DFT results

Task: estimate the DFT (r2SCAN) result for V9ON8 (space group P-6m2) (spin-orbit: if heavy).
Answer: ρ_ph(300 K) along the best-conducting direction (r2SCAN, SOC-corrected where applicable) 12.66 μΩ cm, r2SCAN electrical resistivity anisotropy ratio (max/min, including any SOC correction) 1.36, r2SCAN Ziman electron-phonon resistivity at 77 K, SOC-corrected where applicable 0.49 μΩ cm, temperature coefficient of resistivity (TCR) due to electron-phonon scattering at room temperature 0.497 % per K, Drude momentum relaxation time of electrons at room temperature in r2SCAN, with any spin-orbit coupling correction included 77.8 fs and unscreened free-carrier plasma energy (r2SCAN meta-GGA, any SOC correction included) 2.02 eV

Q: What does DFT (r2SCAN) give for YTc2 (space group C2/c)?
A: The density is 8.53 g/cm3, the energy relative to competing phases is 31 meV atom⁻¹, the cohesive energy per atom is 5.69 eV/atom and the DOS(E_F) is 0.87 per eV per atom.

Task: estimate the DFT (r2SCAN) result for Y2Si7O2 (space group R-3m).
Answer: G 69 GPa and modulus of elasticity in tension 169 GPa

Q: What does r2SCAN+rVV10 give for ε-Lu2S3?
A: The density is 6.33 g/cm3, the energy relative to competing phases is 14 meV atom⁻¹ and the cohesive energy per atom is 6.00 eV/atom.
Experiment gives it a density of 6.26 g/cm³ (rhombohedral, 298 K).

Task: estimate the hybrid DFT (HSE06) result for weberite Pb2Sb2O7 (space group Ima2).
Answer: theoretical VBM–CBM gap 3.2 eV

Q: What does DFT (r2SCAN) give for NaCuO (201) (space group Cmme)?
A: The surface energy σ is 0.6 J/m².

Task: estimate the r2SCAN+rVV10 result for SiO(SeO3) (space group Pna21).
Answer: heat of formation -1.8 eV/atom

Q: What does DFT (r2SCAN) give for the (310) surface of Mg5ZnSn6Sb12 (space group P1)?
A: The surface energy σ is 0.5 J/m².

Task: estimate the hybrid DFT (HSE06) result for UMgAsN (space group P4/nmm).
Answer: theoretical direct band gap 0.61 eV

Task: estimate the r2SCAN+U result for LiW3O5N (space group Cmc21) (temperature: 300).
Answer: lattice thermal conductivity along the c axis at room temperature (BTE, r2SCAN+U) 0.37 W/m-K and Δκ_lat/κ_lat on full isotopic enrichment of every element (r2SCAN+U, 300 K) 0.8 %

Q: What does DFT-PBEsol give for the (10-11) surface of Cs6ZnTl6Ge6 (space group R-3)?
A: The surface energy σ is 0.1 J/m².

Q: What does hybrid DFT (HSE06) give for BiSbTe3 (space group P2/m)?
A: The theoretical direct band gap is 0.64 eV.

Q: What does DFT (r2SCAN) give for MgS (space group P63/mmc)?
A: The density is 2.22 g/cm3, the energy relative to competing phases is 48 meV atom⁻¹ and the cohesive energy per atom is 3.96 eV/atom.
Measurements on MgS (Fm-3m) find a cohesive energy of 739 kJ/mol (heats of formation). Measurements on MgS (cubic, Fm-3m) find a density of 2.68 g/cm³ (theoretical density).

Task: estimate the AMSET without the carriers' screening of phonons (r2SCAN's bands fitted to HSE06's, with spin-orbit coupling) result for CaLa2CeN4 (space group C2/m) (temperature: 600, bands: hse06, carriers: electrons, doping: 19).
Answer: n-type Seebeck coefficient S (10¹⁹ cm⁻³, 600 K, AMSET) -385 uV/K, n-type PF_max at 600 K calculated with AMSET 17.7 μW/(cm K²), AMSET-calculated best-axis power factor (PF) at 600 K, maximized over electron concentration 25.4 μW/(cm K²), AMSET n-type PF_best/PF_worst at 600 K and the optimal doping for the best axis 2.4 and ZT at optimal n-type doping (T = 600 K, assumed κ_L) 0.57

Task: estimate the DFT (r2SCAN) result for Os5PtB4 (space group P-6m2).
Answer: theoretical VBM–CBM gap 0.0 eV

Task: estimate the DFT (r2SCAN) result for h-BN-type MgO.
Answer: B_0 138 GPa
Experimentally, MgO (rocksalt, Fm-3m) has a bulk modulus of 161.6 GPa (single crystal, ultrasonic resonance).

Task: estimate the DFT (r2SCAN) result for SrHf15O31 (space group P1).
Answer: G 87 GPa and modulus of elasticity in tension 227 GPa

Q: What does DFT (r2SCAN) give for cubic ZrOS?
A: The heat of formation is -2.8 eV/atom.

Task: estimate the DFT (r2SCAN) result for AlB2-type ZrB2.
Answer: heat of formation -1.1 eV/atom
In experiments on it, the formation enthalpy is -78 kcal/mol (single crystal, 298.15 K).

Q: What does r2SCAN, with independent particles give for Nb15Si4N21 (space group P3m1)?
A: The thin-film extinction coefficient (k) at λ = 248 nm is 1.68 and the real part of the film's complex refractive index at 248 nm is 2.67.

Task: estimate the a fit to the RPA's screening (on r2SCAN's bands) result for Li2MgSe2 (space group P3m1).
Answer: range-separation parameter 1.16 Å⁻¹

Q: What does DFT (r2SCAN) give for Mo2MnB2 (301) (space group P4/mbm)?
A: The surface energy σ is 3.2 J/m².

Q: What does linear response in r2SCAN give for NiCuSi4 (space group P4/mmm) (spin-orbit: if heavy)?
A: The total EPC strength is 0.62.

Task: estimate the r2SCAN+U result for TiTa3O6 (space group R-3).
Answer: density 8.75 g/cm3 and energy relative to competing phases 10 meV atom⁻¹

Task: estimate the phonons alone in r2SCAN, at 300 K result for NdB2C (space group P42/mbc).
Answer: electron MFP at room temperature from r²SCAN 6.4 nm

Q: What does Boltzmann equation in r2SCAN+U give for Sr4Cu2O7 (space group P21/c)?
A: The coherence fraction κ_C/κ_L at room temperature (r2SCAN+U, BTE) is 10.40 %, the r2SCAN+U Boltzmann-transport phonon thermal conductivity anisotropy factor (highest/lowest direction) at room temperature is 1.34, the r2SCAN+U BTE phonon thermal conductivity κ_ph in the direction of poorest heat conduction at room temperature is 3.31 W/m-K, the average frequency-normalised phonon broadening at room temperature from r2SCAN+U Boltzmann transport calculations is 2.88 % and the directionally averaged κ_L at room temperature (BTE, r2SCAN+U) is 3.77 W/m-K.

Task: estimate the r2SCAN+U result for FeV3O8 (space group P1).
Answer: volume 10 A^3/atom

Task: estimate the DFT (r2SCAN) result for LiSc3O (space group Pm-3m).
Answer: G 33 GPa and modulus of elasticity in tension 87 GPa

Task: estimate the r2SCAN with independent particles and HSE06's gap, where absorption reaches 1 per μm result for SrLaZrTaO4N2 (space group P21) (gap: HSE06, wavelength: 775, thickness: 500) (remark: by direct transitions alone, 0.30 eV above the indirect gap).
Answer: absorption onset (α = 1 μm⁻¹) 3.45 eV

Q: What does DFT (r2SCAN) give for Ac3NbO7 (space group Cmm2)?
A: The G is 60 GPa and the modulus of elasticity in tension is 156 GPa.

Q: What does r2SCANh give for CaPbZrTiO6 (space group P21)?
A: The theoretical VBM–CBM gap is 3.5 eV.

Q: What does r2SCAN+rVV10 give for WONI (space group Pnma)?
A: The B_0 is 46 GPa.